ZrSiO4 (R-3m) by LDA => average volume per atom 9.2 Å3/atom [measured: ZrSiO4 (I41/amd): volume 10.97 Å³/atom (diffraction)]